With band alignment in G0W0 (on r2SCAN's bands), we obtain for the (130) surface of CaSnO3 (Cmcm) an IP (G0W0) of 6.77 eV and an EA (G0W0, most stable surface) of 1.78 eV. Experimentally, CaSnO3 (Pnma) has an ionisation energy of 8.305 eV (film, 12 nm, in situ UPS).
With band alignment in G0W0 (on r2SCAN's bands), we obtain for a BiScS3(001) slab (Pnma) (against: InP) an IP (G0W0) of 6.82 eV, a G0W0 electron affinity of 4.45 eV, a conduction-band discontinuity ΔE_C with respect to InP (one-shot GW, lowest-energy surface) of 0.09 eV, a G0W0 valence band offset (hole barrier) from InP at the most stable surface of 0.84 eV and a G0W0 barrier min(Φ_e, Φ_h) for injection from InP of 0.09 eV.
With band alignment in G0W0 (on r2SCAN's bands), we obtain for a lutetium oxide iodide(100) slab (P4/nmm) (atoms: as cut) an IP (G0W0) of 6.29 eV and a G0W0 electron affinity of 1.17 eV.
Calculations on a ZnGaAsS(11-20) slab (R3m) with band alignment in G0W0 (on r2SCAN's bands) yield an IP (G0W0) of 6.06 eV, a G0W0 electron affinity of 3.83 eV, a G₀W₀ band-edge margin for HER at pH 7 of 0.20 eV, a G0W0 driving force for oxygen evolution at pH 7 of 0.80 eV and a lower of the G0W0 driving forces for HER and OER on the most stable facet at pH 7 of 0.20 eV.
Calculations on a CdI(0001) slab (P-3m1) with band alignment in G0W0 (on r2SCAN's bands) yield an IP (G0W0) of 6.75 eV, a G0W0 electron affinity of 3.84 eV, a G₀W₀ band-edge margin for HER at pH 7 of 0.19 eV, a G0W0 driving force for oxygen evolution at pH 7 of 1.49 eV and a lower of the G0W0 driving forces for HER and OER on the most stable facet at pH 7 of 0.19 eV.
Calculations on a cadmium germanium diphosphide chalcopyrite(110) slab with band alignment in G0W0 (on r2SCAN's bands) yield an IP (G0W0) of 5.93 eV, a G0W0 electron affinity of 4.36 eV, a G0W0 valence band offset (hole barrier) from InP at the most stable surface of -0.06 eV, a G0W0 barrier min(Φ_e, Φ_h) for injection from InP of -0.06 eV and a conduction-band discontinuity ΔE_C with respect to InP (one-shot GW, lowest-energy surface) of 0.18 eV. Measurements on CdGeP2 (chalcopyrite, I-42d) find an electron affinity of 3.98 eV.
Calculations on the (010) surface of BaBiO2Cl (Cmcm) with band alignment in G0W0 (on r2SCAN's bands) yield an IP (G0W0) of 7.14 eV and an EA (G0W0, most stable surface) of 2.10 eV.
Calculations on a Sm3SbO3(100) slab (C2/m) with band alignment in G0W0 (on r2SCAN's bands) (remark: 4f levels left out) yield an IP (G0W0) of 3.43 eV, a G0W0 electron affinity of 1.94 eV, a G₀W₀ hole barrier Φ_h from Si at the lowest-energy surface of -2.51 eV, a G0W0 min(CBO, VBO) vs. Si of -2.51 eV and a G0W0 electron injection barrier from Si at the most stable facet of 2.68 eV.
Calculations on a CsHoCdTe3(010) slab (Cmcm) with band alignment in G0W0 (on r2SCAN's bands) (remark: 4f levels left out) yield an IP (G0W0) of 3.72 eV and an EA (G0W0, most stable surface) of 0.83 eV.
Calculations on a beta-plumbous oxide(100) slab with band alignment in G0W0 (on r2SCAN's bands) yield an IP (G0W0) of 5.84 eV, a G0W0 electron affinity of 2.75 eV, a G₀W₀ hole barrier Φ_h from Si at the lowest-energy surface of -0.09 eV, a G0W0 min(CBO, VBO) vs. Si of -0.09 eV and a G0W0 electron injection barrier from Si at the most stable facet of 1.86 eV.
Calculations on a Sc2Ti2O7(021) slab (C2/m) with band alignment in G0W0 (on r2SCAN's bands) yield an IP (G0W0) of 8.51 eV and a G0W0 electron affinity of 2.52 eV.
With band alignment in G0W0 (on r2SCAN's bands), we obtain for a CdAlBiTe(11-20) slab (R3m) an IP (G0W0) of 5.41 eV, a G0W0 electron affinity of 4.62 eV, a G₀W₀ band-edge margin for HER at pH 7 of -0.59 eV, a G0W0 driving force for oxygen evolution at pH 7 of 0.15 eV and a lower of the G0W0 driving forces for HER and OER on the most stable facet at pH 7 of -0.59 eV.
With band alignment in G0W0 (on r2SCAN's bands), we obtain for a Ga2SiTe(110) slab (I-42d) an IP (G0W0) of 5.52 eV, a G0W0 electron affinity of 3.96 eV, a G₀W₀ band-edge margin for HER at pH 7 of 0.07 eV, a G0W0 driving force for oxygen evolution at pH 7 of 0.27 eV and a lower of the G0W0 driving forces for HER and OER on the most stable facet at pH 7 of 0.07 eV.
With band alignment in G0W0 (on r2SCAN's bands), we obtain for a Sr3Ga2O6(001) slab (P21) an IP (G0W0) of 6.47 eV and a G0W0 electron affinity of 0.86 eV.
Calculations on a Ge2As2Se5(0001) slab (P-3m1) with band alignment in G0W0 (on r2SCAN's bands) yield an IP (G0W0) of 5.46 eV, a G0W0 electron affinity of 4.78 eV, a G₀W₀ band-edge margin for HER at pH 7 of -0.76 eV, a G0W0 driving force for oxygen evolution at pH 7 of 0.20 eV and a lower of the G0W0 driving forces for HER and OER on the most stable facet at pH 7 of -0.76 eV.
Calculations on a Pr3Si6N11(110) slab (P4bm) (atoms: as cut) with band alignment in G0W0 (on r2SCAN's bands) (remark: 4f levels left out) yield an IP (G0W0) of 5.03 eV and a G0W0 electron affinity of 0.33 eV.
Calculations on a BeCdSi2P4(100) slab (I-4) with band alignment in G0W0 (on r2SCAN's bands) yield an IP (G0W0) of 6.27 eV and an EA (G0W0, most stable surface) of 4.03 eV.
Calculations on a Ga2Si2O7(11-1) slab (C2/c) with band alignment in G0W0 (on r2SCAN's bands) (remark: about 0.3 eV more on a face of like energy) yield an IP (G0W0) of 10.29 eV and an EA (G0W0, most stable surface) of 2.92 eV.
Calculations on a tristrontium aluminate(010) slab (P21/c) with band alignment in G0W0 (on r2SCAN's bands) yield an IP (G0W0) of 6.04 eV and a G0W0 electron affinity of 0.37 eV.
With band alignment in G0W0 (on r2SCAN's bands), we obtain for a potassium aluminium tetrafluoride(100) slab (P21/m) (remark: about 1.2 eV more on a face of like energy) an IP (G0W0) of 10.25 eV and an EA (G0W0, most stable surface) of -2.17 eV.
Calculations on the (110) surface plane of Bi2O2(SO4) (C2/c) with band alignment in G0W0 (on r2SCAN's bands) (remark: about 1.3 eV more on a face of like energy) yield an IP (G0W0) of 6.69 eV and an EA (G0W0, most stable surface) of 2.12 eV.
With band alignment in G0W0 (on r2SCAN's bands), we obtain for a cubic double perovskite strontium aluminum niobate(110) slab an IP (G0W0) of 7.99 eV and a G0W0 electron affinity of 2.87 eV.
Calculations on the (001) surface of Al3AsTe3 (Cm) with band alignment in G0W0 (on r2SCAN's bands) (remark: from the mean of two faces 0.4 eV apart) yield an IP (G0W0) of 5.93 eV and a G0W0 electron affinity of 4.26 eV.
With band alignment in G0W0 (on r2SCAN's bands), we obtain for an ErBiO3(110) slab (Ibca) (against: water) (remark: 4f levels left out) an IP (G0W0) of 5.62 eV, a G0W0 electron affinity of 2.00 eV, a G₀W₀ band-edge margin for HER at pH 7 of 2.02 eV, a G0W0 driving force for oxygen evolution at pH 7 of 0.37 eV and a minimum band-edge margin for straddling the water redox potentials at neutral pH at the G₀W₀ level of 0.37 eV.
With G0W0@r2SCAN, with the vacuum from r2SCAN, we obtain for the (101) surface of BaS3 (P-421m) (remark: about 1.3 eV more on a face of like energy) an IP (G0W0) of 5.65 eV and a G0W0 electron affinity of 2.62 eV.
With G0W0@r2SCAN, with the vacuum from r2SCAN, we obtain for the (10-2) surface of δ′-SrSiO3 (P21/c) an IP (G0W0) of 7.47 eV and a G0W0 electron affinity of -0.38 eV.
Calculations on a pyrochlore erbium dititanate(110) slab with band alignment in G0W0 (on r2SCAN's bands) (remark: 4f levels left out) yield an IP (G0W0) of 7.28 eV, a G0W0 electron affinity of 2.50 eV, a G₀W₀ band-edge margin for HER at pH 7 of 1.53 eV, a G0W0 driving force for oxygen evolution at pH 7 of 2.03 eV and a lower of the G0W0 driving forces for HER and OER on the most stable facet at pH 7 of 1.53 eV.
With band alignment in G0W0 (on r2SCAN's bands), we obtain for a strontium gallium sulfide(011) slab (Cccm) an IP (G0W0) of 7.73 eV and an EA (G0W0, most stable surface) of 3.18 eV.
With band alignment in G0W0 (on r2SCAN's bands), we obtain for the (100) surface of Sr3TiO5 (I4/mcm) (remark: the crystal distorts in a learned potential) an IP (G0W0) of 3.17 eV and a G0W0 electron affinity of -2.29 eV.
Calculations on the (010) surface of SrCaGe (Pnma) with band alignment in G0W0 (on r2SCAN's bands) yield an IP (G0W0) of 3.57 eV and a G0W0 electron affinity of 2.57 eV.
With band alignment in G0W0 (on r2SCAN's bands), we obtain for the (110) surface of chalcopyrite MgSnAs2 (I-42d) an IP (G0W0) of 5.97 eV and an EA (G0W0, most stable surface) of 4.61 eV.
With band alignment in G0W0 (on r2SCAN's bands), we obtain for a GaAl7P8(110) slab (F-43m) an IP (G0W0) of 6.65 eV, a G0W0 electron affinity of 4.06 eV, a G₀W₀ band-edge margin for HER at pH 7 of -0.03 eV, a G0W0 driving force for oxygen evolution at pH 7 of 1.39 eV and a lower of the G0W0 driving forces for HER and OER on the most stable facet at pH 7 of -0.03 eV.